Computed values

| formula | symmetry | system | theory | volume [Å^3/atom] | experimental value |
|---|---|---|---|---|---|
| LiNO₃ | R-3c | - | DFT (r2SCAN) | 9 | - |
| ZrCl3 | P63/mcm | +1.5% uniaxial strain along [1-100] | PBE+D3(BJ) | 26 | unstrained ZrCl3 (C2/m): volume 40.84 Å³/atom (diffraction) |
| Ag₃LiO₂ | Ibam | (001)-plane biaxial strain: +2% | DFT-PBE | 15 | unstrained Ag3LiO2 (Ibam): volume 14.10 Å³/atom (diffraction) |
| Au₂GeS₃ | Imm2 | - | DFT-PBEsol | 21 | - |
| Au₂O₄S | Fddd | - | PBE+D3(BJ) | 16 | - |
| O₆PbSrTi₂ | Fm-3m | - | MACE-MPA-0 (machine-learned potential) | 12 | - |
| GaN₄Sc₂Y | I-4m2 | - | PET-OMat-S (machine-learned potential) | 12 | - |
| rock-salt BaO | Fm-3m | under 2 GPa | PET-MAD-S 1.6+D3(BJ) (machine-learned potential) | 20 | - |